DFT results

| compound | symmetry | case | theory | cell volume per atom [Å^3/atom] | expt. |
|---|---|---|---|---|---|
| BaPt4Cd | F-43m | +2% biaxial strain in the (001) plane | LDA | 18.9 | - |
| InRuZr2 | P4/mmm | under an applied pressure of 16 GPa | TM | 17.7 | - |
| ClI4K5 | Immm | - | r2SCAN | 41.9 | - |
| GeNV2 | P63/mmc | - | PET-OMat-S (machine-learned potential) | 11.8 | - |
| K2CdZnP2 | P-6m2 | - | PBEsol | 25.7 | - |
| Al3P4Sb | P3m1 | - | WC | 22.6 | - |
| BaCs2SSe3Zn2 | Cm | - | HSE06 | 33.4 | - |
| HfSe3TeZr | P3m1 | biaxially strained by -1% in the (0001) plane | r2SCAN+rVV10 | 26.4 | - |
| K2O4Te | I4/mmm | - | MACE-MPA-0 (machine-learned potential) | 16.1 | K2O4Te (Pnma): volume = 18.52 Å³/atom (diffraction) |
| F4H2KRb | I422 | under an applied pressure of 4 GPa | r2SCAN | 13.0 | - |
| GaNbZn2 | P4/mmm | -2.25% uniaxial deformation along [100] | PBEsol | 14.6 | - |
| GeMgN2 | R-3m | - | PBEsol | 13.7 | - |